Calculated properties

B4Fe3LuO12 (space group R32, #155) by PBE+U -> magnetic moment 0.25 μB/atom
tin lead germanide (SnPbGe2) (space group P-4m2, #115), -1.5% biaxial strain in the (110) plane, other dimensions held by optB86b-vdW -> energy relative to the unstrained cell 4.234 meV/atom, mean in-plane stress, positive in tension -1.514 GPa
scandium magnesium hafnium oxide (Sc2MgHfO6) (space group R-3, #148), at 3 GPa by DFT (PBEsol) -> theoretical band gap 4.41 eV
barium titanium tin oxide (Ba2TiSnO6) (space group P4/mmm, #123), +2.4% uniaxial strain along [001] by SevenNet-0 (machine-learned potential) -> volume 14.1 Å³/atom
B1 NZr by BLYP -> elastic constant C44 112.1 GPa, Poisson's ratio (Hill average) 0.254, longitudinal speed of sound in a polycrystal 7.688 km/s, transverse speed of sound in a polycrystal 4.412 km/s, elastic Debye temperature 627.3 K [measured: C44 = 138 GPa (rock salt), Poisson's ratio = 0.25, Debye temperature = 515 K (B1, calorimetric, computed per mole of metal atoms only, low-temperature specific heat)]
CoPt3Ni2Si3 (space group P3m1) by DFT (PBEsol) -> density of states within about 0.2 eV of the Fermi level 0.453 states/eV per atom
HfZrN2 (space group P-6m2) by DFT (PBE) -> density of states within about 0.2 eV of the Fermi level 0.281 states/eV per atom, mean Fermi velocity 5.673 10⁵ m/s
vanadium niobium sulfide (VNbS4) (space group Cmmm, #65), at 4 GPa by rSCAN -> density of states within about 0.2 eV of the Fermi level 0.602 states/eV per atom
calcium tin hydride (CaSnH4) (space group P-6m2, #187) by PET-MAD-S 1.6 (machine-learned potential) (remark: doubtful: it relaxed to a cell whose proportions differ from the given one's by over 8%; without LO-TO splitting) -> highest zone-center phonon 1164 cm-1
S3SeSn2 (space group Ima2, #46), +2% biaxial strain in the (001) plane, other dimensions held by DFT (PBEsol) -> electron effective mass 0.40 m_e
rock-salt NaF (space group Fm-3m) by DFT (PBEsol) -> theoretical band gap 5.90 eV [measured: band gap = 11.5 eV]
copper indium aluminum oxide (Cu2InAlO4) (space group P-3m1, #164), +3.6% uniaxial strain along [1-100] by DFT (LDA) (remark: without LO-TO splitting) -> highest zone-center phonon 773 cm-1
cubic perovskite KZnF3 (space group Pm-3m) by PET-OMat-S (machine-learned potential) -> volume 14.1 Å³/atom [measured: volume = 13.29 Å³/atom (diffraction)]
titanium tungsten carbide (Ti4WC5) (space group R-3m, #166), +0.8% biaxial strain in the (0001) plane by LAK -> density of states within about 0.2 eV of the Fermi level 0.208 states/eV per atom
Bi2Sb2SeTe5, two-dimensional structure, +1.5% uniaxial strain along a shortest lattice vector by DFT (PBEsol) -> energy relative to the unstrained cell 1.138 meV/atom, uniaxial stress, positive in tension 0.851 N/m
NbTi5C2N2 (space group C2) by GFN1-xTB (tight binding) -> volume 10.6 Å³/atom
Nb6BiSb (space group Pm-3), -1.5% biaxial strain in the (001) plane by DFT (PBE) (remark: doubtful) -> density of states within about 0.2 eV of the Fermi level 0.422 states/eV per atom
indium aluminum oxide (InAl3O6) (space group Cm, #8), -1% biaxial strain in the (001) plane by DFT (PBE) -> lattice constant a 12.28 Å, lattice constant b 3.039 Å, lattice constant c 5.896 Å, density 4.516 g/cm³, mean distance to the nearest neighbour 1.830 Å, shortest distance from O to its first shell of neighbours 1.759 Å
2H-S2Sn by PBE+D3(BJ) -> bulk modulus 36 GPa [measured: bulk modulus = 27.9 GPa]
tungsten sulfide (WS2) (space group P63/mmc, #194), -1% biaxial strain in the (0001) plane by PBE+D3(BJ) -> lattice constant a 3.122 Å, lattice constant c 12.17 Å, density 8.015 g/cm³, mean distance to the nearest neighbour 2.401 Å, shortest distance from W to its first shell of neighbours 2.401 Å, longest distance from W to its first shell of neighbours 2.401 Å [measured: unstrained WS2 (2H, P63/mmc): a = 3.16 Å; unstrained WS2 (tungstenite, hexagonal, P63/mmc): density = 7.5 g/cm³ (283 K)]
arsenolite (As2O3) (space group Fd-3m) by r²SCAN+D3(BJ) -> shear modulus (Hill average) 11.57 GPa, Young's modulus (Hill average) 27.37 GPa, elastic constant C11 26.11 GPa, elastic constant C12 8.51 GPa, elastic constant C44 13.91 GPa [measured: As2O3 (amorphous): shear modulus = 4.5 GPa, Young's modulus = 11.9 GPa]
Cd6S4SeTe (space group P3m1, #156) by PBEsol+D3(BJ) -> theoretical band gap 0.00 eV
Fe6PtPd5 (space group P4/mmm), -0.8% uniaxial strain along [100] by DFT (PBE) (remark: doubtful) -> energy relative to the unstrained cell 0.737 meV/atom
cadmium tin magnesium oxide (CdSnMgO3) (space group P4mm, #99), at 6 GPa by GW (G0W0@PBE) -> theoretical band gap 1.89 eV
rutile O2Sn (space group P42/mnm, #136), -2% uniaxial strain along [001] by DFT (PBEsol) -> energy relative to the unstrained cell 4.862 meV/atom, uniaxial stress, positive in tension -6.289 GPa
S2SeSn3 (space group P-3m1, #164) by PET-MAD-S 1.6 (machine-learned potential) -> shear modulus (Hill average) 27.22 GPa, Young's modulus (Hill average) 69.81 GPa, elastic constant C11 88.53 GPa, elastic constant C12 30.31 GPa, elastic constant C13 41.67 GPa, elastic constant C33 75.99 GPa
Cd2SSe (space group P3m1, #156), on the lattice of Hg2SSe by DFT (r2SCAN) -> bulk modulus 49 GPa
indium gallium aluminum phosphide (In2GaAl4P7) (space group Imm2, #44) by MACE-MPA-0 (machine-learned potential) -> bulk modulus 86 GPa
rhenium boride (Re3B) (space group Cmcm, #63), at 15 GPa by LAK -> density of states within about 0.2 eV of the Fermi level 0.499 states/eV per atom
As2In4PSb (space group Pmm2, #25), +2.4% biaxial strain in the (001) plane, other dimensions held by DFT (PBEsol) -> mean distance to the nearest neighbour 2.658 Å, shortest distance from In to its first shell of neighbours 2.585 Å, longest distance from In to its first shell of neighbours 2.849 Å
platinum palladium nickel silicide (PtPdNi2Si4) (space group Pm, #6), +0.75% uniaxial strain along [010] by DFT (r2SCAN) -> density of states within about 0.2 eV of the Fermi level 0.221 states/eV per atom
Ga7AlBi8 intermetallic (space group P-4m2, #115) by rSCAN (remark: doubtful) -> density of states within about 0.4 eV of the Fermi level 0.077 states/eV per atom